Calculations on trigonal Ba₂MgH₆ (space group P3̄m1, No. 164) with r²SCAN+rVV10 yield a bulk modulus B_0 of 42 GPa.
With r²SCAN+rVV10, we obtain for triclinic Cs₁₁InNb₄Te₄S₁₂ (space group P1, No. 1) an enthalpy of formation of -1.32 eV/atom.
With DFT-r2SCAN, we obtain for orthorhombic W₃AlB₃ (space group Cmcm, No. 63) a shear modulus of 188 GPa and a tensile modulus of 466 GPa.
Calculations on rhombohedral LiLa₂FeO₆ (space group R3̄, No. 148) with r²SCAN+U yield a bulk modulus B_0 of 128 GPa.
Calculations on CsRh40Te8 (space group P4/mmm) with r²SCAN+rVV10 yield an enthalpy of formation of -0.09 eV/atom.
With DFT-r2SCAN, we obtain for NaSn2F5 (space group P42/nbc) a density of 4.28 g/cc, a formation energy with respect to competing phases of -23 meV atom⁻¹ and a cohesive energy of 4.08 eV/atom. When NaSn2F5 (tetragonal) is measured, the density is 4.24 g/cm³ (293 K).
Calculations on cubic MoTc₂Si (space group Fm3̄m, No. 225) with DFT-r2SCAN yield an enthalpy of formation of -0.31 eV/atom.
Calculations on orthorhombic CaGa₂O₄ (space group Pna2₁, No. 33) with DFT-r2SCAN yield an average volume per atom of 13.0 Å3/atom. In experiments on it, the volume is 12.69 Å³/atom (diffraction).
Calculations on a (101̄1)-oriented surface of rhombohedral BeS (space group R3m, No. 160) with DFT-r2SCAN yield a specific surface energy of 0.81 J/m².
With DFT-r2SCAN, we obtain for a (0 0 1)-oriented surface of tetragonal Os₂ZnGa₂ (space group I4/mmm, No. 139) (remark: on (001), next to Ga) a kinetic barrier to dissociative adsorption of H₂ gas with the r2SCAN meta-GGA of 0.94 eV, a r2SCAN TS energy for H₂ dissociation relative to the gas-phase molecule and clean surface of 0.94 eV and a dissociative chemisorption energy of H₂ with fragments on neighbouring sites at the r²SCAN level of -0.11 eV.
With DFT-r2SCAN, we obtain for a (112̄0)-oriented surface of hexagonal Zr₅Si₃C (space group P6₃/mcm, No. 193) an electron work function of 4.38 eV.
Calculations on a (2 1 1)-oriented surface of tetragonal Ti₂TcSi₂ (space group P4/mbm, No. 127) with DFT-r2SCAN yield an electron work function of 4.38 eV.
Calculations on Sr2BeSi (space group R3m) with DFT-r2SCAN yield a maximum magnetic moment on an individual atom of 0.05 Bohr magnetons, a spontaneous magnetization of 0.01 T, an absolute DOS spin polarization at E_F of 28 % and an energy advantage of parallel spin alignment over the best alternative arrangement of 7 meV per magnetic atom.
With DFT-r2SCAN, we obtain for monoclinic Ca₉(O₂)(OH)₁₆ (space group C2/m, No. 12) a density of 2.25 g/cc and a cohesive energy of 4.49 eV/atom.
Calculations on monoclinic Sn₅Se₄ (space group P2₁/c, No. 14) with r²SCAN+rVV10 yield a bulk modulus B_0 of 28 GPa.
Calculations on tetragonal Pd₂Cu₁₀AgAu₁₁ (space group P4/mmm, No. 123) with DFT-r2SCAN yield an enthalpy of formation of -0.07 eV/atom.